First-principles data

formula	space group	measured	theory	result
CoNb2O6 (cobalt(II) niobate)	P42/mnm	-	DFT-HSE06	maximum phonon frequency ω_max at Γ (HSE06, no NAC) 881 cm⁻¹
Bi2NiO6	P42/mnm	-	DFT-HSE06	maximum phonon frequency ω_max at Γ (HSE06, no NAC) 702 cm⁻¹
NaCuO2 (sodium cuprate(III))	C2/m	-	DFT-HSE06	maximum phonon frequency ω_max at Γ (HSE06, no NAC) 699 cm⁻¹; maximum IR mode intensity calculated with HSE06 1311 km/mol per formula unit; summed intensity of all IR-active modes per unit volume with the HSE06 hybrid functional 38.88 km/mol per Å³; fraction of the total IR intensity in the strongest line (HSE06) 73 %; wavenumber of the most intense infrared band calculated with HSE06 605 cm⁻¹
Cd6MnO8	Fm-3m	-	DFT-HSE06	maximum phonon frequency ω_max at Γ (HSE06, no NAC) 558 cm⁻¹; maximum IR mode intensity calculated with HSE06 3387 km/mol per formula unit; summed intensity of all IR-active modes per unit volume with the HSE06 hybrid functional 46.92 km/mol per Å³; fraction of the total IR intensity in the strongest line (HSE06) 36 %
O'3-NaNiO2	C2/m	-	DFT-HSE06	maximum phonon frequency ω_max at Γ (HSE06, no NAC) 638 cm⁻¹; maximum IR mode intensity calculated with HSE06 998 km/mol per formula unit; summed intensity of all IR-active modes per unit volume with the HSE06 hybrid functional 48.16 km/mol per Å³; fraction of the total IR intensity in the strongest line (HSE06) 53 %; wavenumber of the most intense infrared band calculated with HSE06 558 cm⁻¹
YInTe3	Cmc21	-	HSE06+D3	maximum phonon frequency ω_max at Γ (HSE06, no NAC) 200 cm⁻¹; fraction of the total IR intensity in the strongest line (HSE06) 34 %; maximum IR mode intensity calculated with HSE06 386 km/mol per formula unit; summed intensity of all IR-active modes per unit volume with the HSE06 hybrid functional 6.99 km/mol per Å³
orthorhombic barium dichloride	-	-	DFT-HSE06	maximum phonon frequency ω_max at Γ (HSE06, no NAC) 199 cm⁻¹; absolute Raman efficiency of the dominant line above 50 cm⁻¹ at the HSE06 level 24.0 10⁻⁹ per cm and steradian; HSE06 Raman efficiency summed over all non-longitudinal modes above 50 cm⁻¹ 145.4 10⁻⁹ per cm and steradian; strongest-peak-to-total Raman area ratio A_peak/A_total (HSE06) 16 %
InAsS3	Cmc21	-	HSE06+D3	maximum phonon frequency ω_max at Γ (HSE06, no NAC) 362 cm⁻¹; absolute Raman efficiency of the dominant line above 50 cm⁻¹ at the HSE06 level 5468.7 10⁻⁹ per cm and steradian; strongest-peak-to-total Raman area ratio A_peak/A_total (HSE06) 20 %; HSE06 Raman efficiency summed over all non-longitudinal modes above 50 cm⁻¹ 27267.7 10⁻⁹ per cm and steradian
Mg4HgS5	R3m	-	DFT-HSE06	maximum phonon frequency ω_max at Γ (HSE06, no NAC) 406 cm⁻¹; maximum IR mode intensity calculated with HSE06 1227 km/mol per formula unit; summed intensity of all IR-active modes per unit volume with the HSE06 hybrid functional 16.37 km/mol per Å³; fraction of the total IR intensity in the strongest line (HSE06) 32 %; wavenumber of the most intense infrared band calculated with HSE06 325 cm⁻¹
α-cadmium monouranate	-	-	DFT-HSE06	maximum phonon frequency ω_max at Γ (HSE06, no NAC) 701 cm⁻¹; absolute Raman efficiency of the dominant line above 50 cm⁻¹ at the HSE06 level 974.2 10⁻⁹ per cm and steradian; HSE06 Raman efficiency summed over all non-longitudinal modes above 50 cm⁻¹ 2477.4 10⁻⁹ per cm and steradian; strongest-peak-to-total Raman area ratio A_peak/A_total (HSE06) 39 %
Ag2S	Cmcm	-	DFT-HSE06	maximum phonon frequency ω_max at Γ (HSE06, no NAC) 322 cm⁻¹; absolute Raman efficiency of the dominant line in the 150 to 450 cm⁻¹ window at the HSE06 level 2774.4 10⁻⁹ per cm and steradian; sum of HSE06 scattering efficiencies of all Raman peaks from 150 to 450 cm⁻¹ excluding longitudinal optical phonons 2926.3 10⁻⁹ per cm and steradian; area of the dominant Raman band in the 150–450 cm⁻¹ window normalised to the whole-spectrum area, from the HSE06 hybrid functional 95 %; HSE06 frequency of the most intense Raman mode in the 150–450 cm⁻¹ range 221 cm⁻¹
Bi3InSe6	R3m	-	HSE06+D3	maximum phonon frequency ω_max at Γ (HSE06, no NAC) 199 cm⁻¹; fraction of the total IR intensity in the strongest line (HSE06) 40 %; maximum IR mode intensity calculated with HSE06 1856 km/mol per formula unit; summed intensity of all IR-active modes per unit volume with the HSE06 hybrid functional 17.68 km/mol per Å³
Ag2IrF6	C2/m	-	DFT-HSE06	maximum phonon frequency ω_max at Γ (HSE06, no NAC) 614 cm⁻¹
NiNb2O6 (nickel(II) niobate)	P42/mnm	NiNb2O6 (columbite, orthorhombic, Pbcn): highest zone-centre phonon = 882 cm⁻¹ (powder, 300 K, micro-Raman)	DFT-HSE06	maximum phonon frequency ω_max at Γ (HSE06, no NAC) 879 cm⁻¹
delafossite copper(I) ferrite	-	highest zone-centre phonon = 692 cm⁻¹ (delafossite 3R rhombohedral, single crystal, 300 K, polarized micro-Raman)	DFT-HSE06	maximum phonon frequency ω_max at Γ (HSE06, no NAC) 697 cm⁻¹; maximum IR mode intensity calculated with HSE06 2027 km/mol per formula unit; summed intensity of all IR-active modes per unit volume with the HSE06 hybrid functional 58.95 km/mol per Å³; fraction of the total IR intensity in the strongest line (HSE06) 75 %; wavenumber of the most intense infrared band calculated with HSE06 326 cm⁻¹
Ca6VO8	Fm-3m	-	DFT-HSE06	maximum phonon frequency ω_max at Γ (HSE06, no NAC) 593 cm⁻¹; maximum IR mode intensity calculated with HSE06 4281 km/mol per formula unit; summed intensity of all IR-active modes per unit volume with the HSE06 hybrid functional 55.35 km/mol per Å³; fraction of the total IR intensity in the strongest line (HSE06) 37 %; wavenumber of the most intense infrared band calculated with HSE06 248 cm⁻¹
InGaS3	Cmc21	-	HSE06+D3	maximum phonon frequency ω_max at Γ (HSE06, no NAC) 407 cm⁻¹; fraction of the total IR intensity in the strongest line (HSE06) 21 %; maximum IR mode intensity calculated with HSE06 374 km/mol per formula unit; summed intensity of all IR-active modes per unit volume with the HSE06 hybrid functional 16.83 km/mol per Å³; wavenumber of the most intense infrared band calculated with HSE06 266 cm⁻¹
Li2FeF6	P42/mnm	-	DFT-HSE06	maximum phonon frequency ω_max at Γ (HSE06, no NAC) 725 cm⁻¹; maximum IR mode intensity calculated with HSE06 589 km/mol per formula unit; summed intensity of all IR-active modes per unit volume with the HSE06 hybrid functional 32.55 km/mol per Å³; fraction of the total IR intensity in the strongest line (HSE06) 19 %